Computed values

According to WC, BaPtO3 in P63/mmc, #194 has a volume of 15.2 Å³/atom.
According to PET-MAD-S 1.6 (machine-learned potential), Sc4PAsBi2 in Imma (C2/m order with 62% unlike pairs) has a volume of 23.1 Å³/atom.
At the r²SCAN level, Ba2MnB2O6 in C2/m (spins alternating (001) planes) shows a volume of 12.9 Å³/atom.
According to BLYP, Au$_4$AgGa in Cmmm, orthorhombic has a volume of 18.9 Å³/atom.
At the PBEsol level, MoWO6 in P4mm (-3% biaxial strain in the (001) plane) shows a volume of 13.7 Å³/atom.
According to SevenNet-l3i5 (machine-learned potential), Y$_2$Pt$_4$In$_3$ in P-3m1, trigonal (remark: doubtful: it relaxed to a cell whose proportions differ from the given one's by over 8%) has a volume of 20.4 Å³/atom.
At the PBEsol level, CaCuGa6 in P4/mmm (at 5 GPa) shows a volume of 17.0 Å³/atom.
At the HSE06 level, Fe$_3$Ir$_2$PdNi$_6$ in Pmm2, orthorhombic (remark: doubtful) shows a volume of 12.3 Å³/atom.
At the BEEF-vdW level, Bi2STe2 in P2/m shows a volume of 35.0 Å³/atom. As measured, Bi2STe2 (R-3m) has a volume of 32.29 Å³/atom (diffraction).
At the MS0 level, Al$_7$AsSb$_6$ in I-4m2, tetragonal shows a volume of 28.8 Å³/atom.
At the vdW-DF level, MgSiO$_3$ post-perovskite shows a volume of 8.6 Å³/atom. In the lab, MgSiO3 (Pbca) shows a volume of 10.39 Å³/atom (diffraction).
At the HSE06 level, CoNi$_2$Zn in P4mm, tetragonal (remark: doubtful) shows a volume of 12.2 Å³/atom.
According to r²SCAN, Pt$_2$PbSi$_2$ in P6$_3$/mmc, hexagonal has a volume of 18.6 Å³/atom.
At the PBEsol level, Ti7In in Cmmm (at 3 GPa) shows a volume of 16.7 Å³/atom.
At the EAM (force field) level, PtCuAl in Imma, orthorhombic (under an applied pressure of 10 GPa) (remark: doubtful: it relaxed to a cell whose proportions differ from the given one's by over 8%) shows a volume of 12.9 Å³/atom.
At the MACE-MPA-0 (machine-learned potential) level, Ta$_4$WCr$_3$N$_4$ in Amm2, orthorhombic shows a volume of 11.4 Å³/atom.
According to r²SCAN, AgAuAl in Cmcm, orthorhombic has a volume of 16.3 Å³/atom.
At the PET-OMat-S+D3(BJ) (machine-learned potential) level, C$_{12}$H$_6$Se$_6$ in C2/c, monoclinic (under an applied pressure of 4 GPa) shows a volume of 12.1 Å³/atom. As measured, C12H6Se6 (C2/c) at ambient pressure has a volume of 16.01 Å³/atom (295 K, diffraction).
At the MACE-MPA-0 (machine-learned potential) level, Zn$_2$ScAl$_3$O$_8$ in Cm, monoclinic shows a volume of 10.6 Å³/atom.
According to TM, NiIr$_2$Si$_2$ in P-3m1, trigonal has a volume of 13.3 Å³/atom.
According to PBEsol, Mo$_3$Ta$_5$ in P4/mmm, tetragonal has a volume of 16.6 Å³/atom.
At the PBEsol level, CsRbCu$_4$As$_2$ in Pmm2, orthorhombic shows a volume of 23.4 Å³/atom.
According to r²SCAN, RbIn$_2$TlSe$_4$ in P-6m2, hexagonal has a volume of 28.0 Å³/atom.
At the r2SCAN+D3(BJ) level, ZrTaS$_2$Te$_2$ in P3m1, trigonal shows a volume of 24.7 Å³/atom.
At the LDA level, IrCo$_4$Ni in P3m1, trigonal shows a volume of 10.9 Å³/atom.
At the rVV10 level, C$_{14}$H$_4$Se$_{12}$ in P-1, triclinic shows a volume of 17.3 Å³/atom.
According to PET-OMAD-S (machine-learned potential), scheelite-type BaWO$_4$ (I41/a before relaxation) has a volume of 16.5 Å³/atom.
At the GAM level, Si5Ge4Sn in Imm2 shows a volume of 23.2 Å³/atom.
At the r²SCAN level, IrCo5 in P-62m shows a volume of 11.4 Å³/atom.
At the r²SCAN level, Nb$_8$Re in I4/mmm, tetragonal (under an applied pressure of 12 GPa) shows a volume of 16.6 Å³/atom.
According to r²SCAN, KMnVF$_6$ in P312, trigonal (biaxially strained by -2% in the (0001) plane) has a volume of 15.7 Å³/atom.
At the PBEsol level, A15 Fe in Pm-3n shows a volume of 11.1 Å³/atom. As measured, Fe (Im-3m) has a volume of 11.64 Å³/atom (10 K, diffraction).